{"compound": "monoclinic C₇H₄I₂Se", "space_group": "P2₁/m, monoclinic", "system": "using the C₇H₄Br₂Se cell parameters", "method": "r2SCAN+D3(BJ)-ATM", "remark": "doubtful", "electron effective mass [m_0]": 1.58}
{"compound": "C6HF5O", "space_group": "Cc", "system": "-3% uniaxial strain along [100], other dimensions held", "method": "PET-OMat-S+D3(BJ) (machine-learned potential)", "strain energy [meV atom⁻¹]": 0.727, "uniaxial normal stress (compression negative) [GPa]": -0.705}
{"compound": "tetragonal Pt₅Rh₃", "space_group": "I4̄m2, tetragonal", "method": "PET-OMAD-S (machine-learned potential)", "E_form [eV/atom]": -0.03}
{"compound": "triclinic AlGaMgSe₃Te", "space_group": "P1, triclinic", "method": "PET-MAD-S 1.6 (machine-learned potential)", "E_form [eV/atom]": -0.95}
{"compound": "monoclinic Au₂Ti₃V", "space_group": "Cm, monoclinic", "method": "r2SCAN meta-GGA", "D(E) averaged from about 0.2 eV below to about 0.2 eV above EF [states/eV per atom]": 0.920}
{"compound": "Na6Si2O7", "space_group": "P2/c", "experiment": "Na6Si2O7 (phase not stated): refractive index 1.529 (at 589 nm, greatest principal value)", "method": "G0W0+BSE", "exciton binding energy (lowest direct state) [eV]": 1.129, "real part of the complex refractive index at 589 nm with excitonic effects": 1.586}
{"compound": "delafossite CuAlO2", "space_group": "R-3m", "system": "+2% uniaxial strain along [0001]", "experiment": "unstrained CuAlO2 (R-3m): volume 10.04 Å³/atom (diffraction)", "method": "LAK", "atomic volume [Å³/atom]": 10.3}
{"compound": "hexagonal AsRuTi", "space_group": "P6̄2m, hexagonal", "method": "PET-OMat-S (machine-learned potential)", "atomic volume [Å³/atom]": 15.2}
{"compound": "tetragonal NiPdZr₄", "space_group": "I422, tetragonal", "method": "HSE12", "lowest q = 0 optical phonon frequency ν_opt (minus sign if imaginary) [cm-1]": 113.4}
{"compound": "Ta3Ir4Ti", "space_group": "P4/mmm", "method": "SOGGA", "D(E) averaged from about 0.2 eV below to about 0.2 eV above EF [states/eV per atom]": 0.715}
{"compound": "monoclinic Hg₄Mg₂SSe₄Te", "space_group": "Cm, monoclinic", "method": "PET-OMat-S (machine-learned potential)", "bulk modulus [GPa]": 41}
{"compound": "PbO2", "space_group": "Fm-3m", "method": "r2SCAN meta-GGA", "D(E) averaged from about 0.2 eV below to about 0.2 eV above EF [states/eV per atom]": 0.256, "mean Fermi speed [10⁵ m/s]": 2.119}
{"compound": "orthorhombic AgIn₅", "space_group": "Cmmm, orthorhombic", "system": "+1.6% biaxial strain in (100), no Poisson relaxation", "method": "PET-OMat-S (machine-learned potential)", "remark": "doubtful: it relaxed to a cell whose proportions differ from the given one's by over 8%", "strain energy [meV atom⁻¹]": 3.191, "average in-plane stress (tensile positive) [GPa]": 1.198}
{"compound": "monoclinic ordered Ti₀.₅Zr₀.₅WC₂", "space_group": "P2/m, monoclinic", "method": "OFR2", "remark": "doubtful: it includes the strain energy of another functional's geometry", "E_form [eV/atom]": -0.53}
{"compound": "monoclinic Bi₂Cl₈Hg₃S₂", "space_group": "C2/m, monoclinic", "system": "+0.8% biaxial strain parallel to (100)", "method": "rev-vdW-DF2", "electron effective mass [m_0]": 1.45}
{"compound": "orthorhombic Cl₈OPSb", "space_group": "Pnma, orthorhombic", "system": "under 0.5 GPa", "method": "HSE06+D3(BJ)", "calculated smallest valence-to-conduction band gap at the same k-point [eV]": 3.380}
{"compound": "rhombohedral IrLiO₆Pb₂", "space_group": "R3, rhombohedral", "method": "MACE-MPA-0 (machine-learned potential)", "remark": "doubtful: it relaxed to a cell whose proportions differ from the given one's by over 8%", "bulk modulus [GPa]": 44}
{"compound": "monoclinic Bi₂SSeTe", "space_group": "Pm, monoclinic", "method": "HSE06+D3(BJ)", "calculated band gap [eV]": 0.77}
{"compound": "Sn2As2Se5", "space_group": "P-3m1", "method": "r2SCAN+D3(BJ)", "remark": "doubtful: the gap is so narrow that the bands may be inverted", "mh* (harmonic average over directions) [m_0]": 0.102}
{"compound": "monoclinic Al₂Mg₃O₈Si", "space_group": "Cm, monoclinic", "system": "+1% biaxial strain parallel to (010)", "method": "r2SCAN meta-GGA", "calculated smallest valence-to-conduction band gap at the same k-point [eV]": 4.402}
{"compound": "cubic CoGaNiV", "space_group": "F4̄3m, cubic", "system": "using the VIrCoGa cell parameters", "method": "DFT (PBEsol)", "calculated band gap [eV]": 0.00}
{"compound": "Ta8Mo", "space_group": "I4/mmm", "method": "DFT (PBEsol)", "bulk modulus [GPa]": 214}
{"compound": "CdSnO2", "space_group": "Pmn21", "system": "+1.5% uniaxial strain along [010]", "method": "r2SCAN+rVV10", "calculated band gap [eV]": 0.48}
{"compound": "tetragonal ordered TiIn₀.₅Al₀.₅", "space_group": "P4/mmm, tetragonal", "system": "+1.6% biaxial strain parallel to (100)", "method": "r2SCAN meta-GGA", "atomic volume [Å³/atom]": 17.9}
{"compound": "cubic CrPd₁₂", "space_group": "Im3̄, cubic", "method": "rVV10", "remark": "not the ground state", "D(E) averaged from about 0.4 eV below to about 0.4 eV above EF [states/eV per atom]": 1.444, "spin polarization P close to the Fermi level [%]": 20.51, "highest spin magnetic moment among all atomic sites [μ_B]": 1.607}
{"compound": "orthorhombic FeLuSi", "space_group": "Pnma, orthorhombic", "method": "r2SCAN meta-GGA", "D_calc [g/cc]": 9.217, "average nearest-neighbor distance [angstrom]": 2.481, "a [angstrom]": 6.710, "unit cell dimension b [angstrom]": 4.107, "cell length c [angstrom]": 6.770, "mean distance between the lutetium site and the 16 closest atoms [angstrom]": 3.047}
{"compound": "rhombohedral AlIn₄N₄Sb", "space_group": "R3m, rhombohedral", "system": "+1% biaxial strain parallel to (0001)", "method": "r2SCAN meta-GGA", "atomic volume [Å³/atom]": 17.8}
{"compound": "chalcopyrite CuAlS2", "space_group": "I-42d", "experiment": "a = 5.323 Å, density 3.47 g/cm³ (chalcopyrite)", "method": "DFT (PBEsol)", "a [angstrom]": 5.269, "cell length c [angstrom]": 10.48, "D_calc [g/cc]": 3.530, "average nearest-neighbor distance [angstrom]": 2.274}
{"compound": "rhombohedral GaMn₂S₈V₃", "space_group": "R3̄m, rhombohedral", "method": "MACE-MPA-0 (machine-learned potential)", "remark": "not the ground state", "lowest q = 0 optical phonon frequency ν_opt (minus sign if imaginary) [cm-1]": -57.13}
{"compound": "rhombohedral ordered In₀.₆₂₅Al₀.₃₇₅P₀.₅Sb₀.₅", "space_group": "R3m, rhombohedral", "system": "-0.8% biaxial strain parallel to (0001)", "method": "r2SCAN meta-GGA", "out-of-plane strain normal to (0001) [%]": 0.439}
{"compound": "rhombohedral Al₃Nb₂Zn", "space_group": "R3̄m, rhombohedral", "method": "HSE06 hybrid DFT", "remark": "without LO-TO splitting", "top zone-centre optical mode [cm-1]": 528}
{"compound": "tetragonal Ni₂P₂U", "space_group": "P4/nmm, tetragonal", "method": "LDA+SOC", "D(E) averaged from about 0.2 eV below to about 0.2 eV above EF [states/eV per atom]": 1.502, "highest spin magnetic moment among all atomic sites [μ_B]": 1.260, "maximum absolute m_orb over all atomic sites [μ_B]": 2.101}